Computed values

PBE run on MgZn3O4 (P3m1), -2% uniaxial strain along [0001] finished: a = 3.313 Å, length of lattice vector c = 10.31 Å, D_calc = 4.819 g/cm3, average nearest-neighbor distance = 1.996 Å, smallest first-neighbour distance of oxygen = 1.984 Å, largest O–ligand distance in the first coordination shell = 2.013 Å
PET-OMat-S (machine-learned potential) run on Sn5Ge5Si2 (Cm) finished: modulus of rigidity (Hill average) = 30.39 GPa, modulus of elasticity (Hill average) = 75.27 GPa
HSE06 run on FeB2N3 (R32), spins ferromagnetic finished: magnetization M = 0.17 μ_B/atom
PBE run on Al4 Ga1 In1 N6 (#156) finished: electron effective mass m* = 0.33 m_e
r²SCAN+D4 run on As1 Ga1 In1 P1 (#156), +0.5% (11-20) biaxial strain finished: calculated smallest valence-to-conduction band gap at the same k-point = 0.684 eV
GW (G₀W₀@PBE) run on cubic perovskite barium zirconium oxide finished: calculated bandgap energy = 4.67 eV [lab value: band gap = 5.3 eV (cubic perovskite)]
r²SCAN run on Al2 O5 Zr1 (#63), shear strain of +2.25% between the [100] and [001] directions finished: directional harmonic mean hole mass ⟨1/mh*⟩⁻¹ = 1.176 m_e, energy relative to the unstrained structure = 1.944 meV atom⁻¹, tangential stress = 2.455 GPa
PBEsol run on GaSc2N3 (P3m1) finished: softest optical mode frequency at q = 0 (negative if unstable) = 111.7 1/cm
HSE06@PBE run on Na1 O6 Rb1 Ta2 (#123) finished: calculated smallest valence-to-conduction band gap at the same k-point = 4.082 eV
LDA run on Al1 O3 V1 (#161), in the ferromagnetic phase finished: atomic volume = 9.0 Å³/atom
GFN1-xTB (tight binding) run on anatase titanium(IV) oxide (#141), uniaxial ε_[110] = +2%, ε⊥ = 0 finished: energy relative to the unstrained structure = 3.240 meV atom⁻¹, uniaxial tensile stress (negative in compression) = 4.975 GPa
PBEsol+D3 run on As1 Ga2 P1 (#8), +3% [100] uniaxial strain finished: calculated smallest valence-to-conduction band gap at the same k-point = 0.841 eV [lab value: GaP0.5As0.5 (alloy, F-43m): smallest direct gap = 2.04 eV (polycrystal, 1e+17 carriers per cm³, 300 K, electroreflectance)]
r²SCAN+D3(BJ) run on In3 La1 (#221) finished: density of states N(E) averaged over approximately EF ± 0.2 eV = 0.501 states/eV per atom, Fermi velocity averaged over the Fermi surface = 6.134 10⁵ m/s, modulus of rigidity (Hill average) = 32.86 GPa, modulus of elasticity (Hill average) = 82.97 GPa, C11 = 98.58 GPa, C12 = 38.04 GPa
r²SCAN run on S3 Se5 W4 (#156), P3m1 site ordering, fraction of unlike pairs = 25% finished: calculated smallest valence-to-conduction band gap at the same k-point = 0.870 eV
HSE06@PBE run on SiO2 (P6322), at 4 GPa finished: calculated smallest valence-to-conduction band gap at the same k-point = 7.492 eV [lab value: SiO2 (P42/mnm) at ambient pressure: optical gap = 8.75 eV (single crystal, 290 K, optical absorption threshold)]
PBEsol run on F12 Ga1 Rb4 V1 (#164) finished: a = 5.913 Å, D_calc = 3.717 g/cm3, average nearest-neighbor distance = 2.048 Å, smallest first-neighbour distance of rubidium = 2.682 Å, largest Rb–ligand distance in the first coordination shell = 2.960 Å
PBEsol run on Ge1 O4 Si1 (#4) finished: calculated smallest valence-to-conduction band gap at the same k-point = 3.990 eV
optB86b-vdW run on nickel (Ni) (#225) finished: atomic volume = 10.6 Å³/atom [lab value: volume = 10.94 Å³/atom (diffraction)]
RPBE run on O6 Si2 Ti1 (#5), -1.5% (001) biaxial strain finished: directional harmonic mean hole mass ⟨1/mh*⟩⁻¹ = 2.829 m_e, energy relative to the unstrained structure = 1.429 meV atom⁻¹, average in-plane normal stress (+ tensile, − compressive) = -1.012 GPa
rev-vdW-DF2 run on RuAl2 (P4/mmm) finished: density of states N(E) averaged over approximately EF ± 0.2 eV = 0.352 states/eV per atom, Fermi velocity averaged over the Fermi surface = 8.511 10⁵ m/s
GW (G₀W₀@PBE) run on defect chalcopyrite mercury selenogallate finished: calculated smallest valence-to-conduction band gap at the same k-point = 1.778 eV [lab value: smallest direct gap = 1.95 eV (thiogallate, 300 K, optical)]
LDA run on germanium disulphide (GeS2) (#137), -1.5% (001) biaxial strain finished: energy relative to the unstrained structure = 3.961 meV atom⁻¹, average in-plane normal stress (+ tensile, − compressive) = -2.078 GPa
GW (G₀W₀@PBE) run on Mo2S3Se (P3m1), -0.5% uniaxial strain along [1-100] (remark: doubtful) finished: calculated bandgap energy = 1.13 eV [lab value: Mo2S3Se (alloy, P63/mmc): optical gap = 1.79 eV (1 layer, photoluminescence)]
PBEsol run on Cd1 Pb1 Zn1 (#187), external pressure of 8 GPa finished: density of states N(E) averaged over approximately EF ± 0.2 eV = 0.389 states/eV per atom